{"formula": "CsRbAgSb", "sg": "Ama2", "case": "+3% biaxial strain in the (001) plane", "xc": "DFT-LDA", "calculated band gap [eV]": 0.85}
{"formula": "Sr2AsI", "sg": "R-3m", "case": "-1.5% uniaxial strain along [1-100]", "xc": "DD-PBE0+SOC", "calculated band gap [eV]": 2.41}
{"formula": "BaGeAs2O8", "sg": "C2/m", "xc": "evGW@r2SCAN", "calculated band gap [eV]": 6.77}
{"formula": "VZn3", "sg": "Pm-3m", "xc": "rSCAN", "calculated band gap [eV]": 0.00}
{"formula": "ZnCdCu4O6", "sg": "Pmm2", "xc": "HSE", "calculated band gap [eV]": 0.00}
{"formula": "PbSnSe2", "sg": "R3m", "xc": "TASK", "calculated band gap [eV]": 1.20}
{"formula": "CsRbSbF5", "sg": "Amm2", "case": "-1.6% biaxial strain in the (100) plane", "xc": "HSE", "calculated band gap [eV]": 6.17}
{"formula": "MgAuCu2", "sg": "I-4m2", "xc": "r²SCAN", "calculated band gap [eV]": 0.00}
{"formula": "TaTi3", "sg": "I4/mmm", "case": "on the lattice of TaAl3", "experiment": "unstrained TaTi3 (phase not stated): band gap 0 eV (a metal, no gap)", "xc": "HSE", "calculated band gap [eV]": 0.00}
{"formula": "BiSbSTeSe", "sg": "Cm", "xc": "HSE06+D3(BJ)", "calculated band gap [eV]": 0.30}
{"formula": "Al5P4As", "sg": "Imm2", "case": "at 2 GPa", "xc": "r²SCAN", "calculated band gap [eV]": 1.71}
{"formula": "Ga4AlAs2Sb3", "sg": "Imm2", "xc": "DFT-LDA", "remark": "doubtful: the gap is so narrow that the bands may be crossed or inverted", "calculated band gap [eV]": 0.12}
{"formula": "Co4Ni2AlIn5", "sg": "I4/mmm", "xc": "HSE", "calculated band gap [eV]": 0.00}
{"formula": "galena (lead sulphide)", "case": "+3% uniaxial strain along [110]", "experiment": "unstrained PbS (cubic, Fm-3m): band gap 0.41 eV (298 K)", "xc": "r2SCAN+rVV10", "calculated band gap [eV]": 0.38}
{"formula": "TaAlIr3", "sg": "Cmcm", "xc": "HSE", "calculated band gap [eV]": 0.00}
{"formula": "Ta2NbMoP4", "sg": "P3m1", "xc": "vdW-DF3-opt1", "calculated band gap [eV]": 0.00}
{"formula": "CsLiCdSe2", "sg": "I-4m2", "xc": "LAK", "calculated band gap [eV]": 2.38}
{"formula": "Sn2PtSe6", "sg": "P-31m", "case": "-0.75% biaxial strain in the (0001) plane", "xc": "r2SCAN+rVV10", "calculated band gap [eV]": 1.15}
{"formula": "Ga3AlN3As", "sg": "Pm", "case": "+2.4% biaxial strain in the (001) plane", "xc": "LAK", "calculated band gap [eV]": 0.00}
{"formula": "PtTe", "sg": "R-3m", "case": "-2.4% uniaxial strain along [1-100]", "experiment": "unstrained PtTe (R-3m): band gap 0 eV (a metal, no gap)", "xc": "HSE06+D3(BJ)", "calculated band gap [eV]": 0.00}
{"formula": "Bi2Te3-type diindium tritelluride", "experiment": "In2Te3 (sphalerite, high-temperature, F-43m): band gap 1.0 eV (298 K, approximate)", "xc": "M06-SX", "calculated band gap [eV]": 0.00}
{"formula": "BaZnTe2O7", "sg": "Ama2", "case": "-2% biaxial strain in the (001) plane", "xc": "optB88-vdW", "calculated band gap [eV]": 2.10}
{"formula": "aluminium oxide", "sg": "R3m", "experiment": "Al2O3 (α, R-3c): band gap 8.8 eV (300 K)", "xc": "BLYP+D3(BJ)", "calculated band gap [eV]": 4.42}
{"formula": "HfZrTiS6", "sg": "Cm", "case": "+2.4% uniaxial strain along [010]", "xc": "TASK", "calculated band gap [eV]": 1.07}
{"formula": "titanium monoselenide", "sg": "P6_3/mmc", "case": "+1% uniaxial strain along [0001], other dimensions held", "xc": "HSE", "calculated band gap [eV]": 0.00}
{"formula": "Cd5OSe4", "sg": "I-4m2", "case": "on the lattice of Cd5OS4", "xc": "HSE", "calculated band gap [eV]": 1.45}
{"formula": "NiSe6Br2", "sg": "P-1", "xc": "MS1", "calculated band gap [eV]": 0.99}
{"formula": "Hf2PtNiGe2", "sg": "R3m", "case": "on the lattice of Ti2PtNiGe2", "xc": "evGW0@r2SCAN", "calculated band gap [eV]": 1.32}
{"formula": "AgCu", "sg": "Pm-3m", "case": "on the lattice of PdCu", "xc": "DFT-LDA", "calculated band gap [eV]": 0.00}
{"formula": "wurtzite indium(III) nitride", "sg": "P6_3mc", "case": "-1.6% uniaxial strain along [11-20]", "experiment": "unstrained InN (P63mc): band gap 0.7 eV (photoluminescence)", "xc": "HSE", "calculated band gap [eV]": 0.69}
{"formula": "HfTi2In3", "sg": "P-3m1", "xc": "r²SCAN", "calculated band gap [eV]": 0.00}
{"formula": "BaSBr", "sg": "Immm", "xc": "GGA-PBEsol", "calculated band gap [eV]": 2.30}